cubic strontium metagermanate [Pm-3m, no. 221] was studied in DFT (r2SCAN), where its incompressibility equals 193 GPa. Experimentally, it has a bulk modulus of 203 GPa (powder, synchrotron X-ray diffraction at 22-55 GPa).

tetragonal Y₅AlTe₄ [I4/m, no. 87] was studied in DFT (r2SCAN), where its incompressibility equals 60 GPa.